DFT results

DFT-PBEsol gives HfVO4 in Pc (+2% biaxial strain in the (001) plane, other dimensions held) a net magnetization of 0.2 μB/atom.
PET-OMat-S (machine-learned potential) predicts that Mn3Ni3AsP2 in No. 189 (remark: not the ground state) has a bulk modulus B0 of 128 GPa.
Stillinger-Weber (force field) predicts that CdZnHg2Te4 in No. 111 (+3% uniaxial deformation along [001]) has an average volume per atom of 33 Å³/atom.
DFT-r2SCAN gives TaWC2 in No. 123 (+1.2% biaxial strain parallel to (100)) a lattice parameter c of 4.484 Å, a density of 14.75 g/cm³, an average nearest-neighbour interatomic distance of 2.209 Å, a shortest center-to-vertex distance in the C coordination polyhedron of 2.209 Å, a distance from C to its farthest first-shell neighbor of 2.242 Å and an out-of-plane strain normal to (100) of -0.867 %.
DFT-PBE predicts that C14 Laves phase NbFe2 in P63/mmc has an average volume per atom of 13 Å³/atom.
PET-OMAD-S (machine-learned potential) predicts that Sn2ZnSeTe2 in P-3m1 (remark: without LO-TO splitting) has a highest Γ-point phonon frequency of 143 cm^-1.
DFT-PBEsol predicts that YGaSi in No. 189 has an average DOS within approximately ±0.2 eV of the Fermi level of 0.278 states/eV per atom.
DFT-r2SCAN predicts that Ge2N2O in No. 36 has an electron band mass of 0.32 m_e.
rev-vdW-DF2 predicts that SnGeSe2 in No. 31 has a calculated bandgap of 0.4 eV.
GFN1-xTB (tight binding) gives W2S3Se in No. 164 an average volume per atom of 17 Å³/atom.
DFT-HSE06 predicts that a 2D slab of MoSSe (uniaxial Δa/a0 = +1.2%, with a the shortest lattice vector) has a calculated bandgap of 2.0 eV.
DFT-r2SCAN gives SiGeO4 in No. 1 (pressurized to 2 GPa) a unit-cell edge length a of 4.826 Å, a lattice parameter c of 6.660 Å, a density of 2.847 g/cm³, an average nearest-neighbour interatomic distance of 1.645 Å, a shortest center-to-vertex distance in the Si coordination polyhedron of 1.607 Å and a distance from Si to its farthest first-shell neighbor of 1.633 Å.
DFT-PBE gives disilicon dinitride oxide (Si2N2O) in No. 36 (+4.5% shear, axes [001] and [100]) an average nearest-neighbour interatomic distance of 1.677 Å, a shortest center-to-vertex distance in the O coordination polyhedron of 1.639 Å and a distance from O to its farthest first-shell neighbor of 1.641 Å.
PET-OMat-S (machine-learned potential) predicts that cubic perovskite CsHgF3 (+1.2% biaxial strain parallel to (001)) has an energy difference ΔE with respect to the unstrained lattice of 1.495 meV/atom and a mean in-plane stress (negative in compression) of 0.954 GPa.
DFT (LDA) gives chalcopyrite AgGaS2 in I-42d (at 2 GPa) an average volume per atom of 20 Å³/atom. In experiments on AgGaS2 (I-42d) at ambient pressure, the volume is 21.30 Å³/atom (diffraction).
GFN1-xTB (tight binding) gives GeSi2N4 in No. 6 (+2.4% biaxial strain parallel to (001)) a mh* (harmonic average over directions) of 1.937 m_e, an energy difference ΔE with respect to the unstrained lattice of 11.30 meV/atom and a mean in-plane stress (negative in compression) of 6.358 GPa.
DFT-PBE predicts that Cs3La3Si2I4 in No. 9 (+1% biaxial strain parallel to (001)) has a distance from I to its farthest first-shell neighbor of 3.846 Å and an out-of-plane strain normal to (001) of -0.863 %.
MACE-MPA-0 (machine-learned potential) gives Pb2PdO3 in No. 71 a lowest zone-center optical phonon frequency (negative if imaginary) of -123.9 cm^-1.
DFT-PBEsol predicts that RhCo11 in No. 25 (+3% biaxial strain parallel to (100)) has a net magnetization of 1.5 μB/atom.
DFT-PBEsol predicts that SrMg in Pm-3m has a density of 2.633 g/cm³, an average nearest-neighbour interatomic distance of 3.579 Å, a unit-cell edge length a of 4.133 Å and an average Mg-site bond length (8 nearest neighbors) of 3.579 Å. In experiments on it, a = 3.9 Å (CsCl type).
DFT-PBEsol gives TaNbCN in P63mc (-0.8% biaxial strain in the (0001) plane) an average volume per atom of 11 Å³/atom.
DFT-PBE gives Ta2CSi in R-3m a density of 11.78 g/cm³, an average nearest-neighbour interatomic distance of 2.329 Å, a unit-cell edge length a of 3.144 Å, a lattice parameter c of 19.86 Å and an average Ta-site bond length (3 nearest neighbors) of 2.178 Å.
DFT-r2SCAN gives cubic scandium mononitride (uniaxial strain ∥ [110]: -2.4%, transverse dimensions constant) (remark: doubtful: the gap is so narrow that the bands may be crossed or inverted) a calculated bandgap of 0.1 eV. In the lab, unstrained ScN (Fm-3m) shows a band gap of 0.9 eV.
DFT-r2SCAN predicts that Li2CoMnF7 in No. 12 has a net magnetization of 0.3 μB/atom.